Simulation summary

Crystal, Symmetry, System, Method, Remark, Calculated energy band gap [eV], experimental value
Sc₄Sb₂PSe, P4/mmm, at the lattice parameters of Sc₄As₂PSe, LDA (VWN), -, 0.00, -
Cr₃Nb₇, C2/m, -, r2SCAN meta-GGA, -, 0.00, -
PbGeAs2, Fdd2, -, WC, -, 0.00, -
Ru2Ge3, C2/c, -, HSE06 hybrid DFT, -, 0.87, "Ru2Ge3 (high-temperature, P-4c2): band gap 0.34 eV (thermal gap)"
TiIr₂Ga, I4/mmm, -, rSCAN, -, 0.00, -
W2Mo, Cmcm, "+2.4% biaxial strain in the (001) plane, other dimensions held", r²SCAN+SOC, -, 0.00, -
SiBi4Se7, P-3m1, -4.5% biaxial strain in the (0001) plane, SCAN0, -, 1.29, -
AuHg₄, I4/mmm, at the lattice parameters of AuAg₄, vdW-DF-C09, -, 0.00, -
Ti2TaS6, C2/m, -, HSE06 hybrid DFT, -, 0.00, -
β-FeSi₂, -, ε_biax = -1% in the (010) plane, mTASK, -, 1.32, "unstrained FeSi2 (beta (orthorhombic), Cmce): band gap 0.81 eV (single crystal, 4 K, optical transmission)"
Zr₂PdMn₃Al₂, P3m1, -, HSEsol, -, 0.00, -
BaVCoP2, I-4m2, on the lattice of SrVCoP2, PBEsol+DMFT, -, 0.00, -
ramsdellite TiO₂, -, +1.5% strain applied along the [010] axis, DD-r²SCANH, -, 4.44, "unstrained TiO2 (anatase, I41/amd): band gap 3.2 eV"
Ba₃SrNi₄O₈, Imm2, -, r2SCAN meta-GGA, -, 0.79, -
Ni₃Co₂, Cmmm, at the lattice parameters of Rh₃Co₂, AM05, -, 0.00, -
LaAlS₃, R-3c, +1.5% strain applied along the [1-100] axis, DFT (PBEsol), -, 1.32, -
Mg2AlBiO6, R3, -, r²SCAN+rVV10, -, 2.28, -
PtCuAl, Imma, at 2.5 GPa, DFT (PBEsol), -, 0.00, -
alpha-AgGaO2, R-3m, "+1.6% uniaxial strain along [0001], other dimensions held", DSH, -, 2.36, "unstrained AgGaO2 (α, R-3m): band gap 2.4 eV"
Tl₂MgBr₂Cl₂, I4/mmm, -, DD-RSH-CAM, -, 5.50, -
BaSrHgSn, F-43m, -, DFT (PBEsol), doubtful: the gap is so narrow that the bands may be crossed or inverted, 0.06, -
ScTa₃, Fm-3m, -, DFT (PBEsol), -, 0.00, -
BaHfP₂, P4/nmm, -, DFT-LDA, -, 0.00, -
LuSc₃In₂F₁₄, Imm2, -, HSE06 hybrid DFT, -, 4.97, -
LaMnSiN, P4/nmm, -1.2% uniaxial strain along [001], HSE06 hybrid DFT, -, 0.00, -
HfSn₂SiO₈, Pmmm, -, HSE06 hybrid DFT, -, 3.74, -
La₅As₄Bi, R-3m, -, HSE06 hybrid DFT, -, 0.00, -
Cs₂AuSb, Cmcm, -, TASK, -, 1.95, -
Sc₂TaC₂, C2/c, ε_biax = -2% in the (001) plane, r²SCAN-L, -, 0.00, -
Mg₃S₂Te, P-3m1, -1% strain applied along the [11-20] axis, HSE06 hybrid DFT, -, 0.72, -
α-UCdO₄, -, ε_biax = +1.5% in the (0001) plane, mBEEF, -, 2.15, -
Pd₉NiIn₂, P4/mmm, -, DFT (PBEsol), -, 0.00, -